Simulation summary

formula & space group & system & functional & remark & theoretical band gap [eV] & measured \\
\hline
C6 Si5 Sn1 & P3m1 & - & LDA & - & 0.72 & - \\
Al2 Bi1 La1 O6 & R32 & - & PBE & - & 2.69 & - \\
FePd & R-3m & at 1.5 GPa & r²SCAN & - & 0.00 & - \\
CaFeF4 & I4/mcm & - & PBEsol & doubtful: the gap is so narrow that the bands may be crossed or inverted & 0.09 & - \\
C1 O2 & P6$_2$22 & - & PW91 & - & 5.89 & - \\
Al2AsSb & R3m & on the lattice of Ga2AsSb & TPSS & - & 0.80 & - \\
As1 Ni1 O6 V1 & Cc & - & PBE & - & 0.99 & - \\
Ge1 N8 Si5 & I$\bar{4}$ & - & HSE06 & - & 5.11 & - \\
Ba1 O6 Pb1 Sn2 & Amm2 & - & PBE & doubtful & 0.67 & - \\
Ge3 S1 Se1 Te1 & P3m1 & - & B3PW91 & - & 1.25 & - \\
Ba1 O6 Sr1 Zr2 & Fm$\bar{3}$m & -0.8% biaxial strain in the (111) plane & HSE06@PBE & - & 5.11 & - \\
As4 Ba3 Cd2 & C2/m & +1% biaxial strain in the (100) plane & HSE03 & doubtful: the step to a band edge, which was taken from another method's bands, may not hold here & 0.00 & - \\
rock-salt PbS & - & - & PBE & - & 0.41 & band gap 0.41 eV (powder, diffuse reflectance) \\
Al1 O3 Y1 & R$\bar{3}$c & - & HSE06 & - & 6.77 & - \\
rutile TiO$_2$ & P4$_2$/mnm & +0.5% biaxial strain in the (001) plane & PBE0 & - & 4.08 & unstrained TiO2 (rutile, P42/mnm): band gap 3.05 eV (approximate) \\
Pt1 Si4 Ti3 & Pm & +0.5% uniaxial strain along [010] & PBE & - & 0.00 & - \\